First-principles data

Li$_{2}$MnV$_{3}$O$_{8}$ in R3m, #160, -1.5% uniaxial strain along [0001], other dimensions held
functional: PBE
remark: doubtful: the gap is so narrow that the bands may be inverted
electron effective mass m*: 1.66 m₀

ZrSi$_{5}$N$_{8}$ in R$\bar{3}$m, #166
functional: WC
remark: doubtful: it includes the strain energy of another functional's geometry
formation energy per atom: -1.01 eV/atom

bcc tungsten, +2% biaxial strain in the (001) plane, other dimensions held
functional: PBEsol
remark: doubtful
E$_{strain}$: 27.59 meV per atom

Ba$_{2}$ZrSnO$_{6}$ in P4/mmm, #123
functional: GW (G0W0 from PBEsol)
calculated band gap: 4.65 eV
observed: BaZr0.5Sn0.5O3 (alloy, Pm-3m): band gap 4.2 eV (UV-vis diffuse reflectance at room temperature)

Ba2SrO3 in P-3m1, at 1 GPa
functional: PBE
volume: 20.3 Å³ per atom

Ti$_{2}$SiGe in C2/m, #12, +2.4% biaxial strain in the (001) plane
functional: PBE
density of states within about 0.2 eV of the Fermi energy: 0.558 states/eV per atom
mean in-plane normal stress in the tension-positive convention: 3.219 GPa

L12 ScPt$_{3}$ in Pm$\bar{3}$m, #221
functional: PBEsol
volume: 15.4 Å³ per atom
observed: volume 15.45 Å³/atom (diffraction)

NaI in Fm-3m
functional: PBEsol
volume: 32.9 Å³ per atom
observed: volume 33.90 Å³/atom (diffraction)

PbTiCl$_{3}$I$_{3}$, ultrathin sheet
functional: HSEsol
calculated band gap: 2.26 eV

cerium vanadate in I4$_{1}$/amd, #141
functional: PBE
unit-cell parameter a: 7.371 Å
c: 6.476 Å
crystal density: 4.815 g cm⁻³
mean nearest-neighbour distance: 1.849 Å
observed: a = 7.383, c = 6.485 Å (diffraction), density 4730 kg/m³ (295 K)

Se$_{5}$O in C2, #5
functional: MACE-MPA-0+D3(BJ) (machine-learned potential)
formation energy per atom: -0.08 eV/atom

Al$_{2}$TeSe, ultrathin sheet
functional: LDA
remark: doubtful
ionization energy: 5.34 eV

Ge$_{2}$Ga$_{2}$O$_{5}$ in P$\bar{3}$m1, #164, at 1.5 GPa
functional: rev-vdW-DF2
electron effective mass m*: 0.95 m₀

Ag$_{2}$CuSn in P3m1, #156, at 10 GPa
functional: PBEsol
remark: doubtful
density of states within about 0.2 eV of the Fermi energy: 0.294 states/eV per atom

CePtIn in P$\bar{6}$2m, #189
functional: LDA
volume: 21.3 Å³ per atom

Cs$_{2}$SrV$_{4}$O$_{12}$ in P4/mmm, #123, at 6 GPa
functional: PBEsol
unit-cell parameter a: 7.695 Å
c: 5.382 Å
crystal density: 3.903 g cm⁻³
mean nearest-neighbour distance: 1.862 Å
distance from vanadium to the closest atom in its first coordination shell: 1.636 Å
first-shell V bond distance (max.): 1.770 Å
observed: Cs2SrV4O12 (P4/mmm) at ambient pressure: a = 7.916, c = 5.58 Å (diffraction)

Ga2AlPAs2 in Imm2
functional: LDA
hole conductivity effective mass (directional harmonic mean): 0.135 m₀

RuCo$_{2}$NiSi$_{8}$ in R3m, #160, -3% uniaxial strain along [1-100], other dimensions held
functional: MACE-MPA-0 (machine-learned potential)
E$_{strain}$: 9.549 meV per atom
uniaxial stress σ (positive in tension): -7.718 GPa

Cs$_{2}$Sn$_{2}$Cl$_{3}$Br$_{3}$ in Pmmm, #47
functional: PBE
crystal density: 3.703 g cm⁻³
mean nearest-neighbour distance: 3.082 Å
unit-cell parameter a: 5.766 Å
cell parameter along the b axis: 5.895 Å
c: 11.21 Å

Sn$_{5}$MgO$_{6}$ in P4mm, #99
functional: LDA
electron effective mass m*: 0.33 m₀

Cr3GaN in Pm-3m, on the lattice of Co3GaN
functional: LDA
density of states within about 0.2 eV of the Fermi energy: 0.910 states/eV per atom
largest single-site spin moment (m$_{max}$): 0.000 μB

double perovskite LiSr$_{2}$ReO$_{6}$ in Fm$\bar{3}$m, #225
functional: PBE0
calculated band gap: 3.82 eV

AgCuSn$_{2}$ in P$\bar{3}$m1, #164
functional: PBE
minimum optical phonon frequency ω$_{min}$ at the Γ point (imaginary modes negative): 88.03 1/cm

silver hydride in P6$_{3}$mc, #186
functional: PBEsol
volume: 10.8 Å³ per atom

Pb$_{3}$ZrTi$_{2}$O$_{9}$ in Pm, #6
functional: PBEsol
remark: doubtful
electron effective mass m*: 1.01 m₀

Au3CuSn4 in Pmma
functional: PBEsol
unit-cell parameter a: 5.446 Å
cell parameter along the b axis: 4.230 Å
c: 14.96 Å
crystal density: 10.88 g cm⁻³
mean nearest-neighbour distance: 2.739 Å

Ge$_{2}$Si$_{3}$ in R$\bar{3}$m, #166
functional: GFN1-xTB (tight binding)
remark: without LO-TO splitting
highest-frequency Γ mode without LO–TO splitting: 434 1/cm

WNb$_{2}$Mo$_{3}$Co$_{7}$ in R3m, #160
functional: PBEsol
magnetic moment per atom: 0.13 μB/atom

Ti$_{2}$Fe$_{4}$SnC in P4/mmm, #123
functional: r2SCAN
remark: doubtful
density of states within about 0.2 eV of the Fermi energy: 0.131 states/eV per atom

Cd2SeTe in R-3m
functional: rSCAN
density of states within about 0.2 eV of the Fermi energy: 0.225 states/eV per atom
avg. Fermi velocity v$_{F}$: 4.504 10⁵ m/s

CsAu$_{3}$Se$_{2}$ in P$\bar{3}$m1, #164, on the lattice of CsAu3S2
functional: MACE-MPA-0 (machine-learned potential)
stiffness matrix element C44: 4.91 GPa
ν$_{VRH}$: 0.314
longitudinal sound velocity v$_{l}$ (polycrystalline): 1.272 km s⁻¹
speed of sound (shear waves, polycrystal): 0.663 km s⁻¹
Θ$_{D}$ (elastic): 68.22 K

MgPd6Au in P4/mmm
functional: EAM (force field)
minimum optical phonon frequency ω$_{min}$ at the Γ point (imaginary modes negative): 85.89 1/cm